Computed values

Ti4ZrN5 [R-3m], biaxial ε_∥ = +0.8%, (10-10) plane
functional: GGA-PBE
density of states within about 0.2 eV of the Fermi energy: 0.433 states/eV per atom
E_strain: 2.074 meV atom⁻¹
direction-averaged in-plane stress σ_ip (positive for tension): 4.211 GPa

PtSiCSn [P3m1]
functional: r²SCAN+rVV10
density of states within about 0.2 eV of the Fermi energy: 0.262 states/eV per atom

gamma-Nb4N3 [I4/mmm], under 4 GPa
functional: GGA-PBEsol
density of states within about 0.2 eV of the Fermi energy: 0.394 states/eV per atom

NiPt2Ge2 [Amm2], under 2.5 GPa
functional: GGA-PBE
density of states within about 0.2 eV of the Fermi energy: 0.420 states/eV per atom

WTaS4 [P-6m2], ε_[11-20] = +1.6%, uniaxial
functional: PBE+D3(BJ)
density of states within about 0.2 eV of the Fermi energy: 0.389 states/eV per atom
E_strain: 2.736 meV atom⁻¹
uniaxial stress (tension positive): 3.136 GPa

Ag5NiSn2 [Pmm2], +2% uniaxial strain along [100], other dimensions held
functional: GGA-PBEsol
density of states within about 0.2 eV of the Fermi energy: 0.353 states/eV per atom

PbBeSTe [R3m], ε_[11-20] = +1.2%, uniaxial
functional: rev-vdW-DF2
remark: doubtful
density of states within about 0.2 eV of the Fermi energy: 0.263 states/eV per atom

Cu2Ag3Co [P4mm]
functional: SCAN
density of states within about 0.2 eV of the Fermi energy: 0.571 states/eV per atom
electron spin polarization in an energy window around E_F: -48.81 %
largest atomic spin magnetic moment: 1.991 Bohr magnetons

Al4Ni [C2/m], under 15 GPa
functional: MS2
density of states within about 0.2 eV of the Fermi energy: 0.329 states/eV per atom

TiMo [Cmmm], +3.6% shear strain between [100] and [010]
functional: rSCAN
density of states within about 0.2 eV of the Fermi energy: 1.107 states/eV per atom
average electron speed at the Fermi level: 4.630 10⁵ m/s
E_strain: 3.076 meV atom⁻¹
tangential stress: 1.775 GPa

Sr2SbNbO6 [P4/mmm]
functional: GGA-PBEsol
density of states within about 0.2 eV of the Fermi energy: 0.154 states/eV per atom

anti-CdI2-type tungsten hemicarbide, biaxial ε_∥ = -1.6%, (0001) plane
functional: GGA-PBEsol
density of states within about 0.2 eV of the Fermi energy: 0.485 states/eV per atom
average electron speed at the Fermi level: 7.118 10⁵ m/s
E_strain: 8.745 meV atom⁻¹
direction-averaged in-plane stress σ_ip (positive for tension): -7.244 GPa

W3ZrSi4 [Pmm2]
functional: BLYP
density of states within about 0.2 eV of the Fermi energy: 0.421 states/eV per atom

Ga5CoSc [P4/mmm]
functional: GGA-PBE
density of states within about 0.2 eV of the Fermi energy: 0.304 states/eV per atom

NbW6 [Fmmm], -3% uniaxial strain along [100], other dimensions held
functional: LAK
remark: doubtful: the k-mesh, or the interpolation on it, may be too coarse
density of states within about 0.2 eV of the Fermi energy: 0.358 states/eV per atom

CaCdO2 [P4/mmm]
functional: GGA-PBEsol
density of states within about 0.2 eV of the Fermi energy: 0.097 states/eV per atom
elastic tensor component C11: 255.4 GPa
elastic tensor component C12: 162.4 GPa
elastic tensor component C13: 3.03 GPa
elastic tensor component C33: 151.9 GPa
elastic tensor component C44: -4.14 GPa

Mo3WN4 [P2/m]
functional: rSCAN
density of states within about 0.2 eV of the Fermi energy: 0.425 states/eV per atom

tetragonal perovskite monostrontium ruthenate [I4/mcm], biaxial ε_∥ = -1.6%, (001) plane
functional: GGA-PBE
density of states within about 0.2 eV of the Fermi energy: 0.448 states/eV per atom
electron spin polarization in an energy window around E_F: -27.36 %
largest atomic spin magnetic moment: 1.283 Bohr magnetons
E_strain: 6.434 meV atom⁻¹
direction-averaged in-plane stress σ_ip (positive for tension): -4.756 GPa
experiment: unstrained SrRuO3 (Pnma): ordered moment 1.4 μB (for Ru, neutron powder diffraction)

SrCaNi4As4 [C2/m], +2% uniaxial strain along [100]
functional: GGA-PBEsol
density of states within about 0.2 eV of the Fermi energy: 0.538 states/eV per atom
E_strain: 2.049 meV atom⁻¹
uniaxial stress (tension positive): 1.903 GPa

FeLiS2 [P-3m1]
functional: GGA-PBEsol
density of states within about 0.2 eV of the Fermi energy: 0.884 states/eV per atom
average electron speed at the Fermi level: 1.164 10⁵ m/s
electron spin polarization in an energy window around E_F: -98.86 %
largest atomic spin magnetic moment: 0.927 Bohr magnetons

CoNiGeSi [Pmc21]
functional: GGA-PBEsol
density of states within about 0.2 eV of the Fermi energy: 0.333 states/eV per atom

Ni2SeS [P-6m2]
functional: AM05
density of states within about 0.2 eV of the Fermi energy: 0.663 states/eV per atom
average electron speed at the Fermi level: 3.623 10⁵ m/s

nickel disilicide [Fm-3m]
functional: RPBE+SOC
density of states within about 0.2 eV of the Fermi energy: 0.296 states/eV per atom
average electron speed at the Fermi level: 6.561 10⁵ m/s

B2 ScMg, ε_[110] = +1%, uniaxial
functional: rVV10
density of states within about 0.2 eV of the Fermi energy: 1.264 states/eV per atom
average electron speed at the Fermi level: 2.998 10⁵ m/s

PtCr3 [P63/mmc]
functional: r²SCAN
density of states within about 0.2 eV of the Fermi energy: 0.998 states/eV per atom

Ni4ZrCe [F-43m], ε_[111] = +1%, uniaxial
functional: GGA-PBEsol
density of states within about 0.2 eV of the Fermi energy: 1.494 states/eV per atom
E_strain: 0.768 meV atom⁻¹
uniaxial stress (tension positive): 1.842 GPa

Ag2Mg [C2/m]
functional: optB88-vdW
density of states within about 0.2 eV of the Fermi energy: 0.259 states/eV per atom

BeGeAs2 [R3m]
functional: LDA
density of states within about 0.2 eV of the Fermi energy: 0.048 states/eV per atom

ZnCu [R-3m], biaxial ε_∥ = +2.25%, (0001) plane
functional: r²SCAN
density of states within about 0.2 eV of the Fermi energy: 0.267 states/eV per atom

GeNbCSn [P3m1]
functional: LDA
density of states within about 0.2 eV of the Fermi energy: 0.672 states/eV per atom
average electron speed at the Fermi level: 3.702 10⁵ m/s

In4CN3 [Pm-3m], at the lattice parameters of Hf4CN3
functional: GGA-PBEsol
density of states within about 0.2 eV of the Fermi energy: 0.279 states/eV per atom
Hill shear modulus: 127.0 GPa
polycrystalline Young's modulus (Hill): 329.2 GPa
elastic tensor component C11: 453.4 GPa
elastic tensor component C12: 175.4 GPa
elastic tensor component C44: 119.7 GPa

TiZrN2 [P4/mmm], ε_[001] = +1%, uniaxial
functional: WC
density of states within about 0.2 eV of the Fermi energy: 0.431 states/eV per atom